Simulation summary

Formula  Space group  System  experiment  Theory  Remark  Result
Sr-Ca compound Sr<sub>5</sub>Ca<sub>2</sub>  C2/c  (100) slab, 9.1 Å thick layer  -  PBEsol  -  surface energy σ 0.48 J/m²
Fe<sub>3</sub>SnGe (iron tin germanide)  R-3m  (10-11) slab, 4.2 Å thick layer  -  PET-OMat-S (machine-learned potential)  -  surface energy σ 1.14 J/m²
ZnTa2O6  Imm2  N substituting for O (site 2 of 3), 1 in 24  undoped ZnTa2O6 (Pbcn): band gap 4.36 eV  HSE06  doubtful  theoretical largest spacing between adjacent energy levels near the Fermi level 1.878 eV
Hf6Fe5Ni  C2/m  Os substituting for Fe (site 2 of 3), 1 in 10  -  HSE06  -  DOS near E<sub>F</sub> (about ±0.4 eV) 0.357 states/eV per atom
triclinic WCuO<sub>4</sub>  -  -  volume 11.02 Å³/atom (diffraction)  r2SCAN  not the ground state  mean atomic volume 11.1 A^3/atom
KGeVCl<sub>6</sub>  P312  -  -  r2SCAN+rVV10  doubtful  hole conductivity effective mass (directional harmonic mean) 3.013 m_e
PdAg<sub>2</sub>GaF<sub>6</sub> (palladium silver gallium fluoride)  P-1  (110) slab, 12.9 Å thick layer  -  r2SCAN+SOC  -  theoretical band gap 0.00 eV
NaInSeTe  Cc  neutral Te vacancy, 32-atom cell  -  HSE06  -  theoretical largest spacing between adjacent energy levels near the Fermi level 2.231 eV; theoretical energy separation between the highest filled and lowest empty states 2.231 eV
Zn<sub>4</sub>Cd<sub>4</sub>S<sub>3</sub>Se<sub>5</sub>  P3m1  Sb substitutional on Se (site 2 of 5), on 1 of 15 sublattice sites  -  r2SCAN  -  cell length a 4.080 angstrom; length of lattice vector c 27.33 angstrom; mean dopant–neighbour distance over the 4 closest atoms 2.734 angstrom; lattice volume change on a per-atom basis 0.689 %
BiBr (bismuth bromide)  P-1  Pb substitutional on Bi (site 1 of 4), on 1 of 16 sublattice sites  -  rVV10  -  total magnetization of the cell 1 μB; maximum atom-resolved spin moment 0.253 μB
Ti-Ta-Mn compound TiTa<sub>4</sub>Mn<sub>5</sub>  P4/mmm  -  -  r2SCAN  -  lowest zone-center optical phonon frequency (negative if imaginary) 51.72 1/cm
WRuCu2Al6  Amm2  (010) surface, 8.5 Å film  -  LDA  -  E<sub>vac</sub> − E<sub>F</sub> 4.44 eV
Mo<sub>2</sub>V<sub>2</sub>S<sub>4</sub>TeSe<sub>3</sub>  Pm  -  -  vdW-DF-cx  -  total magnetic moment per atom 0.13 μ_B/atom
Hf-Ti-Ga compound HfTi<sub>5</sub>Ga<sub>6</sub>  Immm  (001) slab, 17.9 Å thick layer  -  r2SCAN  -  E<sub>vac</sub> − E<sub>F</sub> 4.04 eV
chalcopyrite CdSiAs<sub>2</sub>  -  Mn substitutional on Si, 6.25% Mn-doped  -  PBEsol  -  total magnetization of the cell 3 μB; maximum atom-resolved spin moment 2.968 μB
Li<sub>2</sub>AgMnCl<sub>6</sub> (lithium silver manganese chloride)  P1  Se substitutional on Cl (site 5 of 6), 5.56% Se-doped  -  MGGAC  doubtful: the run may have ended in a false, metastable or unconverged electronic or spin state  total magnetization of the cell 13.02 μB; maximum atom-resolved spin moment 4.040 μB